Calculated properties

compound & symmetry & system & functional & remark & result & lab value \\
\hline
YSc2In2N5 & R3m & - & optB88-vdW & doubtful: it includes the strain energy of another functional's geometry & energy of formation -1.17 eV per atom & - \\
S$_{9}$SeSn$_{4}$Ti & P3m1, No. 156 & - & PBE+D3(BJ) & - & energy of formation -0.66 eV per atom & - \\
Sc4InN5 & Immm & +1.5% biaxial strain in the (001) plane & DFT-r2SCAN & - & energy relative to the unstrained cell 7.028 meV/atom; mean in-plane stress, positive in tension 6.638 GPa & - \\
FeHfLiO$_{4}$ & I-4m2, No. 119 & - & PBE0 & - & net moment 0.00 μB per atom & - \\
tin(IV) oxide (SnO$_{2}$) & C222$_{1}$, No. 20 & - & DFT-PBE & doubtful & hole mass (harmonic mean over directions) 6.675 m_e & - \\
SnSi2Ge3 & Cc & - & DFT-r2SCAN & - & shortest distance from Sn to its first shell of neighbours 2.601 Å; longest distance from Sn to its first shell of neighbours 2.631 Å & - \\
CHfNTi & P4/mmm, No. 123 & -2.4% biaxial (100) strain at constant perpendicular cell length & WC & - & density of states within about 0.2 eV of the Fermi level 0.293 states/eV per atom; mean Fermi velocity 6.697 10⁵ m/s & - \\
HfO$_{8}$Sn$_{3}$ & P-42m, No. 111 & pressure: 2 GPa & DFT-PBEsol & - & volume 11.2 Å³ per atom & - \\
Al$_{2}$AsP & P-4m2, No. 115 & - & rSCAN & - & theoretical smallest direct gap 1.825 eV & - \\
Ba$_{3}$Si$_{8}$Sr & Cmmm, No. 65 & +1.6% biaxial (001) strain at constant perpendicular cell length & DFT-PBE & - & theoretical band gap 0.00 eV & - \\
Cd$_{3}$Se$_{3}$SnTe & Pm, No. 6 & same cell size and shape as SnGe$_{3}$Se$_{3}$Te & rev-vdW-DF2 & - & density of states within about 0.2 eV of the Fermi level 0.114 states/eV per atom & - \\
BaLaO$_{6}$Zr$_{2}$ & Fm-3m, No. 225 & - & DFT-r2SCAN & - & energy of formation -3.46 eV per atom & - \\
lanthanum(III) fluoride (LaF$_{3}$) & Pnma, No. 62 & [100] axis strained uniaxially by +0.5% & DFT-PBE & - & volume 14.7 Å³ per atom & unstrained LaF3 (P-3c1): volume = 13.69 Å³/atom (diffraction) \\
CO$_{8}$Si$_{2}$Sn & Imm2, No. 44 & - & MACE-MPA-0+D3(BJ) (machine-learned potential) & - & shear modulus (Hill average) 32.30 GPa; Young's modulus (Hill average) 89.31 GPa; Poisson's ratio (Hill average) 0.382; longitudinal speed of sound in a polycrystal 6.349 km/s; transverse speed of sound in a polycrystal 2.771 km/s; elastic Debye temperature 427.4 K & - \\
CoFe & Pmm2 & -2% biaxial strain in the (001) plane & DFT-PBEsol & - & net moment 2.10 μB per atom & unstrained CoFe (Pm-3m): saturation moment per atom = 2.4 μB (nearly complete atomic order) \\
cadmium silicon diarsenide (CdSiAs$_{2}$) & Aem2, No. 39 & - & DFT-r2SCAN & - & volume 24.2 Å³ per atom & - \\
Mo$_{2}$S$_{3}$Te & - & two-dimensional (2D) nanosheet, under an in-plane biaxial strain of +1.5% & HSE06@PBE & - & theoretical smallest direct gap 1.861 eV & - \\
C$_{5}$Si$_{4}$Ti & R3m, No. 160 & - & GFN1-xTB (tight binding) & - & elastic constant C13 95.95 GPa; elastic constant C33 354.1 GPa; elastic constant C44 68.45 GPa; Poisson's ratio (Hill average) 0.282; longitudinal speed of sound in a polycrystal 9.982 km/s; transverse speed of sound in a polycrystal 5.497 km/s & - \\
SbVAs2Cl2 & P-6m2 & - & PBE+D3(BJ) & - & density 4.784 g/cm³; mean distance to the nearest neighbour 2.673 Å; lattice constant a 3.582 Å; lattice constant c 12.29 Å; mean distance from the Cl site to its 3 nearest neighbours 2.904 Å & - \\
gallium orthoniobate (GaNbO$_{4}$) & P2$_{1}$/c, No. 14 & - & DFT-r2SCAN & - & density 6.301 g/cm³; mean distance to the nearest neighbour 1.994 Å; lattice constant a 4.923 Å; lattice constant b 4.948 Å; lattice constant c 4.904 Å; β of the conventional cell 90.49 ° & - \\
AlN$_{5}$Sc$_{4}$ & C2/m, No. 12 & - & r²SCAN+D3(BJ)-ATM & without LO-TO splitting & top optical phonon 677 cm⁻¹ & - \\
Co$_{2}$Ir & P-3m1, No. 164 & [0001] axis strained uniaxially by +2.4% & DFT-PBE & not the ground state & density of states within about 0.2 eV of the Fermi level 1.285 states/eV per atom; mean Fermi velocity 3.126 10⁵ m/s; spin polarisation near the Fermi level -21.44 %; largest spin moment on one atom 1.728 μB & - \\
O$_{4}$RuV & Cmmm, No. 65 & ε$_{biax}$ = +3% in the (001) plane & DFT-PBEsol & - & lattice constant a 6.716 Å; lattice constant b 6.820 Å; lattice constant c 2.683 Å; density 5.837 g/cm³; mean distance to the nearest neighbour 1.930 Å; shortest distance from V to its first shell of neighbours 1.904 Å & - \\
AlCu$_{2}$InO$_{4}$ & P2/m, No. 10 & ε$_{biax}$ = -0.8% in the (001) plane & DFT-PBE & - & hole mass (harmonic mean over directions) 1.178 m_e; energy relative to the unstrained cell 1.329 meV/atom; mean in-plane stress, positive in tension -1.998 GPa & - \\